First-principles data

Compound, Symmetry, Case, Theory, Remark, Result, expt.
tetragonal BiOI, P4/nmm, "sheet, 2 layers", DFT (LDA), -, ionization potential (IP) 6.50 eV, -
WTa, "P2/m, no. 10", -, DFT (r2SCAN), -, mean density of states in a window of roughly ±0.2 eV centred on EF 0.730 states/eV per atom, -
Al₆ThLu, "P-6m2, no. 187", "Bᵢ⁰, 24 atoms/cell", DFT-PBEsol, -, mean density of states in a window of roughly ±0.4 eV centred on EF 0.410 states/eV per atom, -
BiAu₂InSb₂, "R3m, no. 160", "V_{Sb}⁰ (10-fold site), supercell size: 24 atoms, reference: pure elements", SevenNet-l3i5 (machine-learned potential), doubtful: it relaxed to a cell whose proportions differ from the given one's by over 8%, formation energy E_f 0.08 eV, -
Al₁₂Pt₃Cu, "Im-3m, no. 229", -, EAM (force field), -, polycrystalline transverse sound velocity 2.693 km s⁻¹; θD^el 363.0 K, -
ordered In₀.₅Al₁.₅O₃, "R3, no. 146", "Al_{In}⁰, supercell size: 40 atoms, reference: pure elements", PBE+D3(BJ), doubtful: it includes the strain energy of another functional's geometry, formation energy E_f -3.61 eV, -
ordered AlP₀.₅Sb₀.₅, "R3m, no. 160", "(11-20) surface plane, t_film = 4.1 Å", DFT-PBE, -, specific surface energy 0.46 J m⁻², -
alpha-GeS, -, "2D slab, 2-layer slab", PBE0@PBE, -, ionization potential (IP) 5.64 eV, "GeS (orthorhombic (GeS-type, Pnma)): ionisation energy = 5.7 eV (photoemission)"
TiCdO₃, "R32, no. 155", -, DFT-PBEsol, -, static dielectric constant ε0 61.0, TiCdO3 (phase not stated): static permittivity = 200 (293 K)
PdPtGe₂, "Pmn2₁, no. 31", "Oᵢ⁰, 32 atoms/cell", DFT-PBEsol, -, max. displacement of host atoms 0.561 Å, -
PtSi, -, "thin (010)-oriented layer, ~7 Å thick, outermost Pt replaced by Ti", DFT-PBEsol, doubtful, work function Φ 4.06 eV, -
LiSi2N3, Cmc21, "Sb substituting for Si, 1 in 12", DFT (LDA), -, net spin magnetization integrated over the cell 1 μ_B; maximum local spin moment 0.231 μ_B, -
AlB₂N₃, "Cc, no. 9", "(010) surface plane, t_film = 4.0 Å", DFT (r2SCAN), -, theoretical Eg^dir 3.041 eV, -
Zn₆Se₂STe₃, "P31m, no. 157", -, PET-MAD-S 1.6 (machine-learned potential), -, isotropic shear modulus μ (Hill approximation) 26.42 GPa; Young's modulus (Voigt–Reuss–Hill average) 68.22 GPa; maximum zone-centre phonon frequency ω_max of the modelled cell 289.3 cm^-1; formation energy referenced to the P3m1 phases of Zn₂SeTe and Zn₂STe -1.023 meV/atom, -
TlNa, -, "thin (110)-oriented layer, film thickness ~8 Å", DFT (r2SCAN), -, theoretical bandgap energy 0.00 eV, -
TiSiO₄, "C2/m, no. 12", "V_{Ti}⁰, 36 atoms/cell", DFT-PBE, -, net spin magnetization integrated over the cell 0.000 μ_B; maximum local spin moment 0.000 μ_B, -
RuCo, "Cmcm, no. 63", "(001) surface plane, t_film = 11.7 Å", DFT-PBEsol, -, mean density of states in a window of roughly ±0.2 eV centred on EF 1.432 states/eV per atom; spin polarization P close to the Fermi level -0.73 %; maximum local spin moment 1.274 μ_B, -
AlBAs₂, "R3m, no. 160", -, DFT-PBE, -, atomic volume 18.6 Å³ per atom, -
WSSe, "P-3m1, no. 164", -, LDA (VWN), -, theoretical Eg^dir 1.700 eV, "WSSe (alloy, P63/mmc): optical gap = 1.77 eV (1 layer, micro-photoluminescence peak)"
ordered Ga₀.₂Al₀.₈As, "Imm2, no. 44", "V_{Al}⁰ (site 1 of 2), supercell size: 30 atoms, reference: pure elements", MACE-MPA-0 (machine-learned potential), -, formation energy E_f 3.21 eV, -
wurtzite InSb, -, "(10-10) surface plane, t_film = 4.0 Å", hybrid DFT (HSE06), -, ionization potential (IP) 5.24 eV, InSb (F-43m): ionisation energy = 4.77 eV
PbSnS₂, -, "thin (110)-oriented layer, around 12 Å thick, {100} surface in the parent cubic setting", DFT (r2SCAN), -, ionization potential (IP) 4.24 eV, -
rock-salt AlAs, -, -, DFT-PBEsol, -, enthalpy of formation -0.24 eV per atom, "AlAs (F-43m): formation enthalpy = -120 kJ/mol (298 K, thermochemical tables)"
Mo2SSe3, P3m1, "neutral Li interstitial, 24-atom cell, from the pure elements", DFT (r2SCAN), doubtful: it includes the strain energy of another functional's geometry, formation energy E_f -0.50 eV, -
LiBiTi2O6, Pm, "neutral O vacancy (next to 2 Ti), 30-atom cell, from the pure elements", WC, doubtful: it includes the strain energy of another functional's geometry, formation energy E_f 4.60 eV, -
BiPb, "P4/mmm, no. 123", "(110) surface plane, t_film = 15.0 Å", r2SCAN+SOC, -, specific surface energy 0.30 J m⁻², -
MgAgAs-type SnAuSc, -, -, LAK, doubtful: it includes the strain energy of another functional's geometry, enthalpy of formation -0.71 eV per atom, -
WMoS4, Pmmn, -, CHGNet 0.3.0+D3(BJ) (machine-learned potential), -, atomic volume 17.6 Å³ per atom, -
Sb₂Se₃, "Pnma, no. 62", "2D slab, 2-layer slab", PBE+D3(BJ), -, EA 4.23 eV, Sb2Se3 (Pnma): electron affinity = 4.15 eV
CoNiSi4, P4/mmm, "(101) surface, 9.3 Å film", DFT (LDA), -, mean density of states in a window of roughly ±0.2 eV centred on EF 0.238 states/eV per atom, -
FeNiB, Ima2, "(010) surface, 10.0 Å film", DFT-PBEsol, -, net magnetization 0.77 μB per atom, -
Zr₂HfS₆, "P-3m1, no. 164", "(11-20) surface plane, t_film = 7.0 Å", DFT (LDA), -, ionization potential (IP) 5.66 eV, -